Simulation summary

- BaSiN2 in I-42d: MACE-MPA-0 (machine-learned potential) C44 39.47 GPa, Hill-averaged Poisson ratio 0.334, polycrystalline longitudinal elastic wave velocity vl 5.739 km/s, transverse sound velocity vt of the polycrystalline aggregate 2.866 km/s, Debye characteristic temperature from elastic data 391.3 K
- EuNiSnGe2 in I4mm: SevenNet-l3i5 (machine-learned potential) C44 14.64 GPa, Hill-averaged Poisson ratio 0.386, polycrystalline longitudinal elastic wave velocity vl 3.614 km/s, transverse sound velocity vt of the polycrystalline aggregate 1.559 km/s, Debye characteristic temperature from elastic data 191.0 K
- Pb3HgSe4 in P4/mmm: PET-OMAD-S (machine-learned potential) C44 10.37 GPa, Hill-averaged Poisson ratio 0.323, polycrystalline longitudinal elastic wave velocity vl 2.995 km/s, transverse sound velocity vt of the polycrystalline aggregate 1.533 km/s, Debye characteristic temperature from elastic data 170.3 K
- NiAuCu2In8 in I4/mmm: HSE06 C44 39.82 GPa, Hill-averaged Poisson ratio 0.295, polycrystalline longitudinal elastic wave velocity vl 3.702 km/s, transverse sound velocity vt of the polycrystalline aggregate 1.997 km/s, Debye characteristic temperature from elastic data 239.2 K
- RhCoHgAl in F-43m, on the lattice of RhCoZnAl: PBEsol C44 113.7 GPa, highest spin moment of any atom 0.000 μB, Hill-averaged Poisson ratio 0.406, polycrystalline longitudinal elastic wave velocity vl 5.865 km/s, transverse sound velocity vt of the polycrystalline aggregate 2.336 km/s, Debye characteristic temperature from elastic data 341.4 K
- TlBi2 in P6/mmm: SevenNet-0 (machine-learned potential) C44 4.49 GPa, Hill-averaged Poisson ratio 0.414, polycrystalline longitudinal elastic wave velocity vl 2.011 km/s, transverse sound velocity vt of the polycrystalline aggregate 0.768 km/s, Debye characteristic temperature from elastic data 81.27 K [observed: Debye temperature 104 K (hexagonal AlB2-type, ceramic, calorimetric, relaxation calorimetry)]
- WCo2Al3 in P4/mmm: SevenNet-0 (machine-learned potential) (remark: doubtful: it relaxed to a cell whose proportions differ from the given one's by over 8%) C44 97.51 GPa, Hill-averaged Poisson ratio 0.375, polycrystalline longitudinal elastic wave velocity vl 5.890 km/s, transverse sound velocity vt of the polycrystalline aggregate 2.631 km/s, Debye characteristic temperature from elastic data 376.0 K
- Ga3Al2N4P in R3m: PET-OMAD-S (machine-learned potential) C44 72.96 GPa, Hill-averaged Poisson ratio 0.287, theoretical Vickers hardness (Hv, empirical model) 11.50 GPa, polycrystalline longitudinal elastic wave velocity vl 7.376 km/s, transverse sound velocity vt of the polycrystalline aggregate 4.033 km/s, Debye characteristic temperature from elastic data 578.2 K
- Sc2LiCu2 in I4/mmm, keeping the Sc2PtCu2 lattice: MACE-MPA-0 (machine-learned potential) C44 35.57 GPa, Hill-averaged Poisson ratio 0.316, polycrystalline longitudinal elastic wave velocity vl 5.016 km/s, transverse sound velocity vt of the polycrystalline aggregate 2.602 km/s, Debye characteristic temperature from elastic data 340.9 K
- NbPt3 in Pm-3m, keeping the NbIr3 lattice: optB88-vdW C44 121.8 GPa, Hill-averaged Poisson ratio 0.359, polycrystalline longitudinal elastic wave velocity vl 5.058 km/s, transverse sound velocity vt of the polycrystalline aggregate 2.372 km/s, Debye characteristic temperature from elastic data 321.4 K
- La2PbI2 in R-3m: PET-OMat-S+D3(BJ) (machine-learned potential) C44 10.80 GPa, Hill-averaged Poisson ratio 0.288
- MgGeAs2 in I-42d, at 0.5 GPa: vdW-DF2 C44 33.39 GPa, Hill-averaged Poisson ratio 0.269, polycrystalline longitudinal elastic wave velocity vl 4.529 km/s, transverse sound velocity vt of the polycrystalline aggregate 2.546 km/s, Debye characteristic temperature from elastic data 280.8 K